Calculated properties

compound & space group & system & theory & remark & result & expt. \\
\hline
CsSCN & Pnma, No. 62 & - & DFT-PBE & from a calculation that gave no moduli & elastic modulus C$_{11}$ 16.0 GPa; elastic modulus C$_{12}$ 3.4 GPa; elastic modulus C$_{13}$ 9.6 GPa; elastic modulus C$_{33}$ 17.8 GPa; elastic modulus C$_{44}$ 0.2 GPa; elastic modulus C$_{66}$ 1.6 GPa & - \\
LiEuPSe4 & Ama2 & - & DFT-PBEsol & - & enthalpy of formation -0.90 eV atom⁻¹ & - \\
SrBi$_{2}$Nb$_{2}$O$_{9}$ & Cmc2$_{1}$, No. 36 & - & HSE06+D3 & - & enthalpy of formation -2.36 eV atom⁻¹ & - \\
Rh$_{2}$O$_{3}$ & R$\bar{3}$c, No. 167 & - & DFT-r2SCAN & - & a-axis lattice constant 5.138 angstrom; c-axis lattice parameter 13.890 angstrom & a = 5.11, c = 13.82 Å (corundum type) \\
scheelite-type BaMoO$_{4}$ & I4$_{1}$/a, No. 88 & - & HSEsol & - & high-frequency relative permittivity 3.32 & - \\
PrAlO$_{3}$ & R$\bar{3}$c, No. 167 & - & r2SCAN, Reuss's bound at 300 K & - & bulk modulus K 197 GPa & - \\
K$_{2}$FeGe$_{3}$Se$_{8}$ & P2$_{1}$, No. 4 & - & DFT-r2SCAN & - & spin contribution to the Fe magnetic moment 3.33 μB & - \\
SrTa2O6 & Pnma & - & PBE0 & - & cell volume per atom 13.2 Å³ per atom & volume = 13.12 Å³/atom (diffraction) \\
orpiment (As$_{2}$S$_{3}$) & - & - & OFR2 & - & a-axis lattice constant 4.256 angstrom; b-axis length 9.795 angstrom; c-axis lattice parameter 12.174 angstrom; β 109.99 ° & a = 4.22, b = 9.57, c = 11.46 Å (monoclinic layered orpiment, powder XRD, on the paper's own axes) \\
Mg3Sb2 & P-3m1 & on the r2SCAN+rVV10 structure & HSE06 with spin-orbit coupling & - & calculated smallest direct band-gap energy E$_{g}$,dir 1.70 eV & - \\
γ-Ag2WO4 & Fd-3m & - & BEEF-vdW & - & cell volume per atom 15.7 Å³ per atom & - \\
LuCo$_{3}$ & R$\bar{3}$m, No. 166 & at the r²SCAN equilibrium geometry & RPA & from ferromagnetic hcp Co & enthalpy of formation -0.16 eV atom⁻¹ & - \\